Computed values

compound; symmetry; case; theory; remark; result; observed
monoclinic SrWO4; C2/c, No. 15; -; HSE06; -; "lattice constant a 5.447 Å; lattice constant c 11.99 Å"; -
cubic ScAuAgGa; F-43m, No. 216; -; r2SCAN; -; "lattice constant a 6.547 Å; density 9.930 g/cm³; mean distance to the nearest neighbour 2.835 Å; shortest distance between two atoms 2.835 Å"; -
triclinic LiSnPbCl5; P1, No. 1; -; PBEsol; -; "lattice constant a 5.638 Å; lattice constant b 6.659 Å; lattice constant c 6.934 Å; density 3.800 g/cm³; mean distance to the nearest neighbour 2.563 Å; mean distance from Sn to its 6 nearest neighbours 2.837 Å"; -
TiIr2Co3Al2; P-4m2; -; r2SCAN; -; "lattice constant a 4.188 Å; lattice constant c 5.905 Å"; -
tetragonal YTiGe; I4/mmm, No. 139; -; r2SCAN; -; "lattice constant a 4.057 Å; lattice constant c 15.44 Å; density 5.474 g/cm³; mean distance to the nearest neighbour 2.839 Å; shortest distance between two atoms 2.768 Å"; a = 4.049, c = 15.258 Å (diffraction)
cubic Ni7Al; Fm-3m, No. 225; Cd_Al defect, substituted fraction x = 1/4; r2SCAN; -; "lattice constant a 7.046 Å; mean distance from the doped site to its 12 nearest neighbours 2.555 Å; change in volume per atom 1.750 %"; -
trigonal TiAl; P3m1, No. 156; -; r2SCAN; -; "lattice constant a 2.914 Å; lattice constant c 22.57 Å"; -
tetragonal ordered In0.4Al0.6N; I-4m2, No. 119; -; r2SCAN; -; "lattice constant a 3.254 Å; lattice constant c 23.21 Å"; -
TlHgGaF6; P312; In substituting for Tl, 12.5% In; HSE06; -; "lattice constant a 5.748 Å; lattice constant c 5.833 Å; mean distance from the doped site to its 6 nearest neighbours 2.831 Å; change in volume per atom -0.247 %"; -
rhombohedral PdAu2; R-3m, No. 166; -; r2SCAN; -; "lattice constant a 2.873 Å; lattice constant c 41.90 Å; density 16.64 g/cm³; mean distance to the nearest neighbour 2.820 Å; shortest distance between two atoms 2.814 Å"; -
tetragonal AgHg2GaS4; I-42m, No. 121; -; r2SCAN; -; "lattice constant a 5.843 Å; lattice constant c 11.14 Å"; -
rhombohedral In2Al5P3As4; R3m, No. 160; S_As defect (site 3 of 4), substituted fraction x = 1/12; r2SCAN; -; "lattice constant a 4.028 Å; lattice constant c 69.65 Å; mean distance from the doped site to its 4 nearest neighbours 2.525 Å; change in volume per atom -0.099 %"; -
HfGeO4; C2/c; Si substituting for Ge, 1 in 4; r2SCAN; -; "lattice constant a 6.809 Å; lattice constant b 10.46 Å; lattice constant c 4.815 Å; mean distance from the doped site to its 4 nearest neighbours 1.666 Å; change in volume per atom -1.388 %"; -
rhombohedral K2PbCr2O8; R-3m, No. 166; -; r2SCAN; -; "lattice constant a 5.697 Å; lattice constant c 20.87 Å"; -
tetragonal YbNi2B2C; I4/mmm, No. 139; -; r2SCAN; -; "lattice constant a 3.496 Å; lattice constant c 10.35 Å; density 8.506 g/cm³; mean distance to the nearest neighbour 1.842 Å; shortest distance between two atoms 1.481 Å"; a = 3.483 Å (298 K)
orthorhombic Sc3IrO7; C2221, No. 20; -; r2SCAN; not the ground state; "lattice constant a 7.153 Å; lattice constant b 9.953 Å; lattice constant c 6.950 Å"; -
orthorhombic ordered ZrSi0.5Ge0.5; Pmc21, No. 26; -; r2SCAN; -; "lattice constant a 3.848 Å; lattice constant b 5.362 Å; lattice constant c 7.055 Å; density 6.460 g/cm³; mean distance to the nearest neighbour 2.644 Å; mean distance from Si to its 9 nearest neighbours 2.751 Å"; -
MnP-type PtSi; -; Mg_Si defect, substituted fraction x = 1/16; r2SCAN; -; "lattice constant a 5.595 Å; lattice constant b 3.623 Å; lattice constant c 5.973 Å; mean distance from the doped site to its 8 nearest neighbours 2.698 Å; change in volume per atom 0.402 %"; -
monoclinic MnFeSi2; P21, No. 4; -; PBEsol; -; "lattice constant a 4.433 Å; lattice constant b 4.433 Å; lattice constant c 4.436 Å; density 6.361 g/cm³; mean distance to the nearest neighbour 2.256 Å; β of the conventional cell 90.23 °"; -
orthorhombic MgSc3Au2; Pmc21, No. 26; In_Mg defect, substituted fraction x = 1/4; r2SCAN; -; "lattice constant a 4.658 Å; lattice constant b 8.418 Å; lattice constant c 6.377 Å; mean distance from the doped site to its 13 nearest neighbours 3.199 Å; change in volume per atom 0.042 %"; -
alpha-Al2O3; R-3c; Cu substituting for Al, 1 in 16; HSE06; -; "lattice constant a 4.766 Å; lattice constant c 13.01 Å; mean distance from the doped site to its 6 nearest neighbours 1.966 Å; change in volume per atom 0.691 %"; -
Y4Rh3Pt; P4/mmm; -; r2SCAN; -; "lattice constant a 4.840 Å; lattice constant c 6.912 Å"; -
trigonal PbSn2Se2Te; P3m1, No. 156; -; r2SCAN; -; "lattice constant a 4.362 Å; lattice constant c 10.92 Å"; -
orthorhombic Cu2GeSe3; Cmc21, No. 36; I_Se defect (next to 3 Cu and 1 Ge), substituted fraction x = 1/18; r2SCAN; -; "lattice constant a 11.79 Å; lattice constant b 6.823 Å; lattice constant c 6.583 Å; mean distance from the doped site to its 4 nearest neighbours 2.709 Å; change in volume per atom 2.281 %"; -
monoclinic Cu; C2/m, No. 12; Fe_Cu defect (site 1 of 2), substituted fraction x = 1/27; r2SCAN; -; "lattice constant a 4.378 Å; lattice constant b 2.528 Å; lattice constant c 6.395 Å; mean distance from the doped site to its 12 nearest neighbours 2.538 Å; change in volume per atom 0.478 %"; -
wolframite-type ScTaO4; P2/c; Lu substituting for Sc, 1 in 4; r2SCAN; -; "lattice constant a 4.853 Å; lattice constant b 5.701 Å; lattice constant c 5.139 Å; mean distance from the doped site to its 6 nearest neighbours 2.200 Å; change in volume per atom 1.716 %"; -
AgBiSBr2; Cmcm; -; r2SCAN+D3(BJ); -; "lattice constant a 4.050 Å; lattice constant b 13.99 Å; lattice constant c 9.128 Å"; -
Sr2CuO3; Immm; Pb substituting for Sr, 1 in 10; PBEsol; -; "lattice constant a 3.492 Å; lattice constant b 3.914 Å; lattice constant c 12.51 Å; mean distance from the doped site to its 7 nearest neighbours 2.616 Å; change in volume per atom 0.451 %"; -
Nb3B2; P4/mbm; Ge substituting for Nb (6-fold site), 1 in 18; r2SCAN; -; "lattice constant a 6.201 Å; lattice constant c 3.304 Å; mean distance from the doped site to its 6 nearest neighbours 2.499 Å; change in volume per atom 0.053 %"; -
orthorhombic Mg3WN3; Cmcm, No. 63; O_N defect (site 1 of 2), 16.7% O doping; r2SCAN; -; "lattice constant a 8.221 Å; lattice constant b 9.244 Å; lattice constant c 4.331 Å; change in volume per atom 2.450 %"; -
orthorhombic Pd13Au3; Amm2, No. 38; -; r2SCAN; -; "lattice constant a 7.868 Å; lattice constant b 7.915 Å; lattice constant c 7.922 Å"; -
orthorhombic Na2PdSe2; Cmc21, No. 36; Cl_Se defect (site 2 of 2), 5% Cl doping; r2SCAN; -; "lattice constant a 3.715 Å; lattice constant b 10.67 Å; lattice constant c 11.34 Å; mean distance from the doped site to its 2 nearest neighbours 2.609 Å; change in volume per atom -0.091 %"; -